DFT results

TiZr3O8 (I-42m), interstitial N atom by the study of a defect (r2SCAN, against HSE06's band edges) → ΔH_f of the defect at E_F = E_VBM + E_g/2 in its most favorable growth limit 5.31 eV, formation energy of the interstitial with the Fermi level at midgap, referenced to the pure element 4.28 eV
B6C (R-3m) by r²SCAN → G 170 GPa, modulus of elasticity in tension 406 GPa
barium manganese arsenide (I4/mmm) by r²SCAN → calculated minimum vertical gap between the valence and conduction bands 0.80 eV
sodium cuprate(III) (C2/m) by r²SCAN → ΔH_f -1.17 eV/atom
Ga3CuPr2 (P3m1) by r²SCAN (remark: 4f moments left out) → magnetic moment per atom 0.00 μB per atom
Be12W (I4/mmm) by r²SCAN → K_0 149 GPa
Nb2HgPb3O9 (Cm), neutral O vacancy by r²SCAN → change in net spin moment caused by a single vacancy 0.00 μ_B
pyrite-type CdS2 (100) surface by r²SCAN → molecular H2 adsorption energy (DFT, r2SCAN) -0.06 eV
Ga3CuMg3 (C2/m) by r²SCAN → K_0 64 GPa
Ni12Nd2P7 (12-31) surface (P-6), NM calculation by r²SCAN → specific surface energy 1.29 J/m²
CuRhHo2 (P21/m) by r2SCAN+rVV10 → density 10.08 g/cm3, energy relative to competing phases -4 meV/atom, total DOS at the Fermi energy 0.67 per eV per atom
AgBSe2 (I-42d), B-site Zn by a hydrogen-like model (on r2SCAN's band mass) (remark: a hydrogen-like estimate) → acceptor ionization energy 0.06 eV, depth ΔE of the deepest defect level from the closer of E_c and E_v 0.06 eV
In2Tm13 (C2/m) by r²SCAN (remark: 4f moments left out; the magnetic order is undecided) → magnetic moment per atom 0.00 μB per atom
BiGd2O2 (I4/mmm), U: 5, valence: 3 by r2SCAN+U, with Gd³⁺ and U = 5 eV → energy position of the topmost occupied 4f state from r²SCAN+U -7.7 eV, r2SCAN+U energy of the lowest unoccupied 4f state 4.0 eV
Pt2Cr (I4/mmm) by r²SCAN → maximum atomic magnetic moment μ_max 2.82 μ_B, saturation magnetization 0.00 T, absolute DOS spin polarization at E_F 0.00 %, energy change from FM to the most stable non-FM ordering -382 meV per magnetic atom
RuAc2O6 (P21/c) by r²SCAN (remark: the magnetic order is undecided) → magnetic moment per atom 0.22 μB per atom
LiBSe2 (I-42d), (110) surface by r²SCAN → specific surface energy 0.27 J/m²
La2MgAl3 (R-3m), (10-17) surface by r2SCAN+rVV10 → specific surface energy 1.28 J/m²
Ti7Cr8YF48 (P-1) by r2SCAN+U (remark: the magnetic order is undecided) → maximum atomic magnetic moment μ_max 2.43 μ_B, saturation magnetization 0.43 T
CdHgO2 (C2/m), neutral O vacancy by r2SCAN with the RPA's correction → RPA-corrected oxygen vacancy formation energy 1.85 eV
Ir5Fe (C2/m) by r²SCAN → density 20.22 g/cm3, energy relative to competing phases 33 meV/atom, cohesive energy of the solid 6.77 eV/atom, total DOS at the Fermi energy 0.79 per eV per atom
calcium cyanamide (R-3m) by a hybrid's calculation of manganese's light (HSE06 ΔSCF on r2SCAN+U's structure, scaled to measurement) → photon energy of Mn(II) emission 1.879 eV
RuBa3O6 (P21/c) by r²SCAN → G 19 GPa, modulus of elasticity in tension 54 GPa
Mn2Ni (I4/mmm), (110) surface by r²SCAN (remark: perhaps lowered by a distortion) → specific surface energy 1.64 J/m²